First-principles data

Calculations on Tl3VSeS3 (R3m, rhombohedral) with GW (G0W0@PBE) yield a calculated band gap of 2.7 eV.
Calculations on HfZrZn2 (Cmm2) with PBE+SOC yield a calculated band gap of 0.0 eV.
With r²SCAN+rVV10, we obtain for SnGe3I8 (R-3m) a calculated band gap of 2.0 eV.
With HSE06@PBE, we obtain for a two-dimensional (2D) nanosheet of CdCl2 (cadmium chloride) (R-3m, rhombohedral) (number of layers: 2) a calculated band gap of 5.0 eV. Experiment gives bulk CdCl2 (R-3m) a band gap of 6.4 eV (single crystal, near-normal-incidence reflectance).
With LAK, we obtain for the (11-20) CdPbSeTe surface (P3m1, trigonal) (film thickness 4.6 Å) a calculated band gap of 2.2 eV.
Calculations on LaY2LuO6 (P3m1, trigonal) with HSE06@PBE yield a calculated band gap of 6.0 eV.
With PW91, we obtain for the (010) FeB-type titanium monosilicide surface (Pnma, orthorhombic) (film thickness 5.5 Å) a calculated band gap of 0.0 eV. When bulk TiSi (Pnma) is measured, the band gap is 0 eV (metallic, no gap).
Calculations on the (11-20) YNaOS surface (P3m1, trigonal) (film thickness 4.2 Å) with HSE06@PBE yield a calculated band gap of 3.8 eV.
Calculations on the (101) NaGaSe2 surface (I4/mcm, tetragonal) (film thickness 4.9 Å) with PBE0@PBE yield a calculated band gap of 3.4 eV.
Calculations on ordered Sc0.5In0.5N (C2/m, monoclinic) with HSE06 yield a calculated band gap of 2.3 eV.
With HSE06, we obtain for ordered AlP0.5As0.5 (R3m, rhombohedral) a calculated band gap of 2.1 eV.
With r²SCAN+rVV10, we obtain for the (001) rutile-type ruthenium dioxide surface (film thickness 4.6 Å) a calculated band gap of 0.0 eV. In the lab, bulk RuO2 (rutile, P42/mnm) shows a band gap of 0 eV (metallic, no gap).
With WC, we obtain for the (100) surface of WAs2 (tungsten diarsenide) (C2/m, monoclinic) (film thickness 8.0 Å) a calculated band gap of 0.0 eV.
With vdW-DF-C09, we obtain for the (100) surface of BaFe2P2O8 (P-1) (4.0 Å film) a calculated band gap of 0.7 eV. When bulk BaFe2P2O8 (R-3) is measured, the optical gap is 1.5 eV (optical spectroscopy).
Calculations on manganochromite (Cr2MnO4) with PBEsol (remark: not the ground state) yield a calculated band gap of 0.4 eV. In experiments on it, the band gap is 2.5 eV (single crystal, 10 K, optical conductivity onset from reflectivity).
Calculations on GeSi2N4 (Imma) with HSE06@PBE yield a calculated band gap of 3.2 eV.